Ti3VFe4 in P4/mmm / MACE-MPA-0 (machine-learned potential) (remark: without LO-TO splitting) / highest zone-center phonon: 344 cm⁻¹
VZn2AcN4 in I-42m, neutral vanadium antisite on the Ac site, 32 atoms per supercell, pure elements as reference / r2SCAN+rVV10 / formation energy: 3.27 eV
hexagonal perovskite Ta4Ba5O15, Cu on the Ta site (Cu_Ta) (3-fold site), 1 in every 4 substituted / DD-r2SCANH / computed widest gap near the Fermi level: 3.092 eV / computed gap between filled and empty levels: 2.011 eV; vs experiment: undoped Ta4Ba5O15 (P-3m1): band gap = 3.98 eV (powder, UV-vis diffuse reflectance)
(010) Zn3HgSTe3 surface in Amm2, 21.2 Å thick film / mBEEF / computed smallest direct gap: 0.517 eV
Cu2CdGeS3Se in Cm, Na substituting for Cd, 1 in 4 / r²SCAN / substitution energy: -0.45 eV
CuNiScMg in F-43m / r²SCAN / density of states within about 0.4 eV of the Fermi level: 0.626 states/eV per atom
(110) Pd4Nb5As4 surface in I4/m, 7.4 Å thick film / HSE / work function: 4.16 eV
(110) ZnCoY2 surface in P4/mmm, 9.6 Å thick film / LDA / magnetic moment: 0.00 μB per atom
Ti3Sc5N8 in R-3m / rMS-RPBEl / density of states within about 0.4 eV of the Fermi level: 0.249 states/eV per atom
(11-20) GaBaGeH surface in P3m1, 10.8 Å thick film / HSE / computed band gap: 0.94 eV
NiRuW2 in P4/mmm, Cu on the Ru site (Cu_Ru), 1 in every 8 substituted / GGA-PBEsol / substitution energy: 0.85 eV
Sn2In3RhLa3 in P31m, neutral interstitial He atom (He_i), 27 atoms per supercell, pure elements as reference / GAM (remark: doubtful: it includes the strain energy of another functional's geometry) / formation energy: 1.57 eV